First-principles data

M06-SX predicts that wolframite-type nickel(II) molybdate (uniaxially strained by +1.6% along [010]) has a magnetization M of 0.3 μB per atom.

HSE12 gives AuCuFe₂O₄ (P-6m2) (biaxially strained by +2.4% in the (0001) plane) a magnetization M of 1.2 μB per atom.

DFT (PBEsol) predicts that ZrMnZn₃Hg (R3m) (uniaxially strained by +2.4% along [0001]) has a magnetization M of 0.2 μB per atom.

DFT (r2SCAN) predicts that TaNbNiAl (F-43m) (same cell size and shape as TaMoNiAl) has a magnetization M of 0.0 μB per atom.

DFT (r2SCAN) predicts that Co₇Cu (Fm-3m) has a magnetization M of 1.6 μB per atom.

DFT (r2SCAN) gives YCrFeCoC (Pmmm) a magnetization M of 0.8 μB per atom.

PBEsol+SOC predicts that U₃RuRh₂Sn₃ (P-6) (biaxially strained by +1% in the (0001) plane) has a magnetization M of 0.5 μB per atom.

hybrid DFT (HSE06) gives VTi₄S₆Se₄ (P3m1) (same cell size and shape as VSn₄S₆Se₄) a magnetization M of 0.1 μB per atom.

r2SCAN+SOC predicts that Sr₂MnTaO₆ (Fm-3m) has a magnetization M of 0.4 μB per atom.

DFT (PBEsol) predicts that CoPt₂Pd (P4/mmm) (same cell size and shape as CoPt₂Ni) has a magnetization M of 0.7 μB per atom.

DFT (r2SCAN) predicts that LiLa₂FeO₆ (R-3) (biaxially strained by -2% in the (11-20) plane) (remark: not the ground state) has a magnetization M of 0.3 μB per atom.

TM gives MnCo₂Ge (Fm-3m) ((111) plane strained biaxially by +2%, remaining dimensions unchanged) a magnetization M of 1.3 μB per atom. In experiments on unstrained MnCo2Ge (Fm-3m), the saturation moment per atom is 1.232 μB.

CAM-B3LYP predicts that Mg₂MoInO₆ (R3) (biaxially strained by +2% in the (0001) plane) has a magnetization M of 0.1 μB per atom.

DFT (PBEsol) gives Cu2Sb-type manganese aluminum germanide (biaxially strained by -1.5% in the (001) plane) a magnetization M of 0.6 μB per atom. Experimentally, unstrained MnAlGe (Cu2Sb type, P4/nmm) has a saturation moment per atom of 0.567 μB.

DFT (PBEsol) gives Ca3ZrTiRuO9 (Amm2) a magnetization M of 0.1 μB per atom.

DFT (PBEsol) gives Ce₂AgAuSi₂ (P3m1) (uniaxially strained by -4.5% along [1-100]) a magnetization M of 0.3 μB per atom.

DFT (PBEsol) gives RhCoAl₂ (Pm-3m) a magnetization M of 0.0 μB per atom.

HSE06+D3(BJ) gives VPt3Se6Te2 (P3m1) a magnetization M of 0.1 μB per atom.

optB88-vdW+SOC gives UCoGa (P-62m) (biaxially strained by +0.8% in the (0001) plane) a magnetization M of 0.3 μB per atom. As measured, unstrained UCoGa (P-62m) has a saturation moment per atom of 0.1867 μB (1.8 K, spontaneous magnetisation along c).

DFT (r2SCAN) gives Hf₂FeN (R3m) a magnetization M of 0.3 μB per atom.

MS-B86bl gives ZnNi₅ (P6/mmm) a magnetization M of 0.5 μB per atom.

optB88-vdW predicts that BaIrPtO₆ (P312) has a magnetization M of 0.3 μB per atom.

HLE17 gives Ir3Co4Rh (P4mm) (at 6 GPa) a magnetization M of 1.1 μB per atom.

PBEsol+SOC predicts that CoV₂Si₂ (P4/mbm) has a magnetization M of 0.2 μB per atom.

DFT (LDA) gives iron hemiboride (I4/mcm) a magnetization M of 1.0 μB per atom. Measurements on it find a saturation moment per atom of 1.27 μB (CuAl2 type).

SOGGA11 predicts that C₆H₁₈Cr₂N₁₂ (R-3) has a magnetization M of 0.2 μB per atom.

vdW-DF gives TiNb₂Mn₃ (P4/mmm) a magnetization M of 0.0 μB per atom.

hybrid DFT (HSE06) gives CoInNi4 (Pm) a magnetization M of 0.8 μB per atom.

optB86b-vdW predicts that Fe₆GaCd (P4/mmm) (same cell size and shape as Fe₆GaIn) has a magnetization M of 1.8 μB per atom.

TM gives Fe₆Ga₂N (P4/mmm) (biaxially strained by +0.8% in the (001) plane) a magnetization M of 1.2 μB per atom.

optPBE-vdW predicts that Fe₃Co₂Zn₃ (R3m) (at 3 gigapascals) has a magnetization M of 1.0 μB per atom.

DFT (PBEsol) gives PbMn₂F₆ (P-31m) (opposite spins on successive (11-20) layers) a magnetization M of 0.0 μB per atom.